Calculated properties

| crystal | space group | case | theory | remark | result | measured |
|---|---|---|---|---|---|---|
| Cu$_3$V | Pmmn | - | PBEsol+SOC | - | density of states N(E) averaged over approximately E$_F$ ± 0.2 eV 0.550 states/eV per atom | - |
| CuScTi | P4/nmm | - | GGA-PBEsol | - | density of states N(E) averaged over approximately E$_F$ ± 0.2 eV 1.252 states/eV per atom | - |
| CoSn$_4$ | P4/nbm | -0.5% (001) biaxial strain | r²SCAN | doubtful | density of states N(E) averaged over approximately E$_F$ ± 0.2 eV 0.463 states/eV per atom | - |
| PbZn2SnS4 | Pmmm | - | DFT-LDA | - | density of states N(E) averaged over approximately E$_F$ ± 0.2 eV 0.209 states/eV per atom | - |
| FeTi$_4$Zn | P4/mmm | - | GGA-PBEsol | - | density of states N(E) averaged over approximately E$_F$ ± 0.2 eV 0.683 states/eV per atom | - |
| As$_3$PbPd$_4$Sr$_2$ | P-4m2 | -2.25% (110) biaxial strain | HSE | - | density of states N(E) averaged over approximately E$_F$ ± 0.2 eV 0.411 states/eV per atom | - |
| MoRu$_2$Zn | Fm-3m | - | r2SCAN+SOC | - | density of states N(E) averaged over approximately E$_F$ ± 0.2 eV 0.206 states/eV per atom | - |
| Fe$_6$GaTl | P4/mmm | -1.5% (001) biaxial strain | r²SCAN | - | density of states N(E) averaged over approximately E$_F$ ± 0.2 eV 0.535 states/eV per atom; spin polarization around the Fermi energy -34.70 %; largest on-site spin moment 2.701 Bohr magnetons; M$_{orb}$ for the most magnetic atomic species 0.058 Bohr magnetons; total energy per atom referenced to zero strain 2.749 meV per atom; mean in-plane stress σ$_∥$ (positive = tensile) -2.191 GPa | - |
| CrFe$_2$Ru | I4/mmm | - | TASK | doubtful | density of states N(E) averaged over approximately E$_F$ ± 0.2 eV 0.993 states/eV per atom; average band velocity magnitude at E$_F$ 3.194 10⁵ m/s; spin polarization around the Fermi energy -20.23 %; largest on-site spin moment 3.245 Bohr magnetons | - |
| HfRh$_4$SiZn$_2$ | P4/mmm | - | HSEsol+SOC | - | density of states N(E) averaged over approximately E$_F$ ± 0.2 eV 0.155 states/eV per atom | - |
| WZr$_4$ | I4/m | in the unit cell of Ta$_4$W | r2SCAN+SOC | - | density of states N(E) averaged over approximately E$_F$ ± 0.2 eV 1.038 states/eV per atom | - |
| Co2PtNi3 | P3m1 | -3.6% biaxial strain in the (0001) plane | TASK | - | density of states N(E) averaged over approximately E$_F$ ± 0.2 eV 0.965 states/eV per atom; spin polarization around the Fermi energy -75.24 %; largest on-site spin moment 1.974 Bohr magnetons | - |
| Hf$_2$NiSi$_2$ | C2/m | +1.2% (001) biaxial strain | HSE12s | - | density of states N(E) averaged over approximately E$_F$ ± 0.2 eV 0.383 states/eV per atom; total energy per atom referenced to zero strain 3.797 meV per atom; mean in-plane stress σ$_∥$ (positive = tensile) 3.442 GPa | - |
| Co$_2$GeMn | Fm-3m | +3% biaxial strain parallel to (001), zero out-of-plane strain | MS-PBEl | - | density of states N(E) averaged over approximately E$_F$ ± 0.2 eV 0.374 states/eV per atom; average band velocity magnitude at E$_F$ 4.535 10⁵ m/s; spin polarization around the Fermi energy 87.99 %; largest on-site spin moment 3.220 Bohr magnetons; total energy per atom referenced to zero strain 25.51 meV per atom; mean in-plane stress σ$_∥$ (positive = tensile) 11.47 GPa | unstrained Co2GeMn (Fm-3m): ordered moment = 3.25 μB (for Mn, XMCD) |
| MnCo3 | P63/mmc | - | GGA-PBEsol | - | density of states N(E) averaged over approximately E$_F$ ± 0.2 eV 1.595 states/eV per atom; spin polarization around the Fermi energy 44.59 %; largest on-site spin moment 0.542 Bohr magnetons; energy difference ΔE with respect to the R-3m phase -17.34 meV per atom | Co0.75Mn0.25 (alloy, Fm-3m): ordered moment = 0.6 μB (for Co, average moment) |
| Al$_2$Co$_3$NiPt$_4$ | Amm2 | - | HISS | - | density of states N(E) averaged over approximately E$_F$ ± 0.2 eV 0.184 states/eV per atom; spin polarization around the Fermi energy -5.25 %; largest on-site spin moment 2.401 Bohr magnetons | - |